ScAl5N6 in C2/m, under uniaxial strain of +2% in the [010] direction by LDA → average ε∞ 6.117, static refractive index n(0) averaged over directions 2.473
wurtzite ZnTe in P63mc by PBEsol (remark: doubtful) → average ε∞ 8.793; vs experiment: ZnTe (zincblende, F-43m): electronic permittivity = 7.3
PbFCl-type LaSF by PBE+D3 → average ε∞ 5.686
ordered Ga0.5Al0.5N in P3m1, under biaxial strain of +3% in the (0001) plane by r²SCAN → average ε∞ 4.903, static refractive index n(0) averaged over directions 2.214, double refraction (ne − no) 0.000; vs experiment: Ga0.5Al0.5N (alloy, P63mc): electronic permittivity = 4.4 (film, in the basal plane, infrared ellipsometry)
ordered CdS0.75Se0.25 in P3m1 by PBE (remark: doubtful) → average ε∞ 6.605, static refractive index n(0) averaged over directions 2.570; vs experiment: CdS0.75Se0.25 (alloy, P63mc): refractive index = 2.32 (film, transmission)
t-HfO2, under biaxial strain of +1.5% in the (001) plane by LDA → average ε∞ 5.035; vs experiment: unstrained HfO2 (phase not stated): electronic permittivity = 4 (from refractive index squared)
O2-LiCoO2 in P63mc, under biaxial strain of -0.75% in the (0001) plane by PBEsol (remark: doubtful) → average ε∞ 8.752, static refractive index n(0) averaged over directions 2.958
K5AgSe3 in P-62m, +0.75% biaxial strain in the (0001) plane by PBEsol (remark: doubtful) → average ε∞ 4.338, static refractive index n(0) averaged over directions 2.083
MgS in P63mc, under biaxial strain of -2.25% in the (11-20) plane by AM05 → average ε∞ 4.065, static refractive index n(0) averaged over directions 2.016; vs experiment: unstrained MgS (Fm-3m): refractive index = 2.268 (at 589 nm, 298 K); unstrained MgS (rock salt, Fm-3m): electronic permittivity = 5.1
Al3As2Sb in P3m1 by PBE (remark: doubtful) → average ε∞ 10.84, static refractive index n(0) averaged over directions 3.292
cubic BaF2 by LDA → average ε∞ 2.358; vs experiment: electronic permittivity = 2.16
CsPbCl2Br perovskite in P4/mmm by PBE (remark: doubtful) → average ε∞ 3.685, static refractive index n(0) averaged over directions 1.920
AgTlI2 in I4/mcm, under biaxial strain of -0.5% in the (001) plane by PBEsol (remark: doubtful) → average ε∞ 7.290, static refractive index n(0) averaged over directions 2.700
In5ScN6 in P31m by r²SCAN+D3(BJ)-ATM (remark: doubtful) → average ε∞ 6.939, static refractive index n(0) averaged over directions 2.634
KSnP in P63mc by PBEsol (remark: doubtful) → average ε∞ 9.210, static refractive index n(0) averaged over directions 3.035
zinc blende GaN in F-43m, pressure: 3 GPa by PBE → average ε∞ 6.005; vs experiment: GaN (zinc blende, F-43m) at ambient pressure: electronic permittivity = 5.35 (single crystal, 300 K)
fluorite-type SrCl2 in Fm-3m by r²SCAN → average ε∞ 2.766, static refractive index n(0) averaged over directions 1.663, double refraction (ne − no) 0.000; vs experiment: electronic permittivity = 2.72 (fluorite), refractive index = 1.6
C in Fd-3m, at 1.5 GPa by PBEsol → average ε∞ 5.868, static refractive index n(0) averaged over directions 2.422, double refraction (ne − no) 0.000; vs experiment: C (diamond, Fd-3m) at ambient pressure: electronic permittivity = 5.9, refractive index = 2.4 (visible); C (graphite, P63/mmc) at ambient pressure: size of the birefringence = 0.5 (single crystal)
RbSr2AsBr2 in P-6m2 by r²SCAN (remark: doubtful) → average ε∞ 4.297, static refractive index n(0) averaged over directions 2.073
ordered Hf0.25Zr0.75S2 in P-43m by PBEsol (remark: doubtful) → average ε∞ 14.05, static refractive index n(0) averaged over directions 3.748
rock salt CsCl by PBEsol → average ε∞ 2.501, static refractive index n(0) averaged over directions 1.581, double refraction (ne − no) 0.000; vs experiment: refractive index = 1.534 (rock-salt, at 589 nm, high-temperature phase); CsCl (Pm-3m): electronic permittivity = 2.62
InAl3P2As2 in P3m1 by PBEsol (remark: doubtful) → average ε∞ 9.752, static refractive index n(0) averaged over directions 3.123
SnSi2C3 in Imm2 by r²SCAN → average ε∞ 7.480, static refractive index n(0) averaged over directions 2.735
ordered Sc0.5Al0.5N in P4/mmm, under biaxial strain of +1% in the (110) plane by LDA (remark: doubtful) → average ε∞ 9.890